DFT results

DFT-LDA gives VSeTe in P-6m2 (P-6m2 order with 5% unlike pairs) a density of states within about 0.4 eV of the Fermi level of 0.624 states/eV per atom, a spin polarisation near the Fermi level of -18.25 %, a largest spin moment on one atom of 1.008 μB and an energy relative to the P-6m2 order with 30% unlike pairs of -8.050 meV/atom.
DFT (PBE) predicts that ScNi$_{6}$AsP$_{3}$ in P$\bar{6}$m2 (-1.2% uniaxial deformation along [0001]) has a density of states within about 0.4 eV of the Fermi level of 0.562 states/eV per atom, an energy relative to the unstrained cell of 1.119 meV/atom and a uniaxial stress, positive in tension of -2.065 GPa.
DFT (PBE) predicts that Fe$_{3}$Co$_{4}$Pt$_{5}$ in Pmmm has a density of states within about 0.4 eV of the Fermi level of 0.890 states/eV per atom, a spin polarisation near the Fermi level of -49.71 % and a largest spin moment on one atom of 3.078 μB.
TPSS predicts that TiMoS$_{5}$ in Pmn2$_{1}$ (under 4 GPa) has a density of states within about 0.4 eV of the Fermi level of 0.552 states/eV per atom.
DFT-LDA gives FeZn$_{13}$ in C2/m (under biaxial strain of +2% in the (001) plane) a density of states within about 0.4 eV of the Fermi level of 0.311 states/eV per atom, a spin polarisation near the Fermi level of -8.03 % and a largest spin moment on one atom of 0.527 μB.
DFT (PBEsol) predicts that ZrFe6Ge6 in P6/mmm (-2.4% biaxial strain in the (11-20) plane) has a density of states within about 0.4 eV of the Fermi level of 0.943 states/eV per atom, a spin polarisation near the Fermi level of -41.30 %, a largest spin moment on one atom of 1.453 μB, an energy relative to the unstrained cell of 15.67 meV/atom and a mean in-plane stress, positive in tension of -7.485 GPa. Measurements on unstrained ZrFe6Ge6 (P6/mmm) find an ordered moment of 1.96 μB (for Fe, 2 K, powder neutron diffraction).
DFT (r2SCAN) predicts that V$_{3}$WO$_{8}$ in Cmmm has a density of states within about 0.4 eV of the Fermi level of 0.344 states/eV per atom, a spin polarisation near the Fermi level of 98.54 % and a largest spin moment on one atom of 1.689 μB.
DFT-LDA gives CoAl$_{5}$ in R$\bar{3}$c (in the unit cell of MoAl$_{5}$) a density of states within about 0.4 eV of the Fermi level of 0.654 states/eV per atom.
r2SCAN+D3(BJ) predicts that W3MoSe2Te6 in Pm (-4.5% biaxial strain in the (001) plane, other dimensions held) has a density of states within about 0.4 eV of the Fermi level of 0.252 states/eV per atom, an energy relative to the unstrained cell of 70.62 meV/atom and a mean in-plane stress, positive in tension of -11.18 GPa.
DFT (r2SCAN) gives WHf$_{3}$O$_{8}$ in Cmmm (remark: doubtful) a density of states within about 0.4 eV of the Fermi level of 0.504 states/eV per atom.
DFT (PBEsol) predicts that Ti3O5 in C2/m (+0.5% biaxial strain in the (100) plane) has a density of states within about 0.4 eV of the Fermi level of 0.377 states/eV per atom, an energy relative to the unstrained cell of 0.494 meV/atom and a mean in-plane stress, positive in tension of 1.825 GPa.
DFT (PBE) gives InBN$_{2}$ in R3 (in the unit cell of ScBN$_{2}$) (remark: doubtful) a density of states within about 0.4 eV of the Fermi level of 0.102 states/eV per atom.
DFT (PBEsol) gives TiNb$_{3}$Al$_{2}$C$_{2}$ in P$\bar{3}$m1 (under biaxial strain of +2% in the (0001) plane) a density of states within about 0.4 eV of the Fermi level of 0.408 states/eV per atom.
DFT (r2SCAN) gives MoSi$_{2}$C$_{3}$ in P3m1 (remark: doubtful: the average over energy may be far from the value at the Fermi level itself, and can even change the other way) a density of states within about 0.4 eV of the Fermi level of 0.341 states/eV per atom.
GFN1-xTB (tight binding) predicts that GaB$_{5}$N$_{5}$P in P3m1 (under biaxial strain of +2.4% in the (0001) plane) (remark: doubtful: it relaxed to a cell whose proportions differ from the given one's by over 8%) has a density of states within about 0.4 eV of the Fermi level of 0.100 states/eV per atom, an energy relative to the unstrained cell of 1.439 meV/atom and a mean in-plane stress, positive in tension of 4.095 GPa.
PBE+D3(BJ) predicts that VPtS$_{2}$Se$_{2}$ in P$\bar{3}$m1 has a density of states within about 0.4 eV of the Fermi level of 0.470 states/eV per atom, a spin polarisation near the Fermi level of 65.41 % and a largest spin moment on one atom of 1.276 μB.